Bi2S3 (R-3m), +2% uniaxial strain along [11-20]
functional: PBEsol+D3(BJ)
V/N: 24.4 Å3/atom
experiment: unstrained Bi2S3 (Pnma): volume 25.35 Å³/atom (diffraction)

tetragonal BiNbO$_4$ (bismuth niobate) (I$\bar{4}$m2), under 10 GPa pressure
functional: SevenNet-l3i5 (machine-learned potential)
V/N: 15.3 Å3/atom
experiment: BiNbO4 (P-1) at ambient pressure: volume 13.55 Å³/atom (diffraction)

hexagonal Sb (antimony) (P6$_3$/mmc)
functional: r2SCAN+SOC
remark: doubtful: it includes the strain energy of another functional's geometry
relative total energy (Pm$\bar{3}$m phase taken as zero): 373.0 meV atom⁻¹

tetragonal Pb$_3$NiP$_4$ (I$\bar{4}$2m), (100) plane strained biaxially by -1%
functional: DFT (PBE)
c: 11.79 angstrom
mass per unit volume: 6.439 g/cc
⟨d$_{NN}$⟩: 2.381 angstrom
minimum first-shell distance around Pb: 2.703 angstrom
distance from lead to the furthest atom in its first coordination sphere: 2.734 angstrom
perpendicular strain ε$_⊥$ along the (100) normal: 1.197 %

trigonal TiO$_2$ (titanium dioxide) (P3$_1$21), uniaxial [0001] strain of +1%, laterally clamped
functional: GFN1-xTB (tight binding)
hole effective mass (harmonic mean over directions): 2.638 m₀
strain-induced change in total energy: 0.470 meV atom⁻¹
uniaxial stress (tension positive): 0.887 GPa
experiment: unstrained TiO2 (anatase, I41/amd): hole mass 0.8 m_e (298 K)

trigonal AlGa$_2$PAs$_2$ (P3m1), (11$\bar{2}$0) plane strained biaxially by -0.75%
functional: GW (G0W0 from PBE)
theoretical min. direct gap: 1.650 eV

monoclinic MoNb$_3$S$_4$Se$_4$ (Pm)
functional: DFT-LDA
remark: doubtful
DOS near E$_F$ (about ±0.4 eV): 0.582 states/eV per atom

rhombohedral GaIn$_2$YO$_6$ (R3)
functional: DFT (PBE)
V/N: 12.7 Å3/atom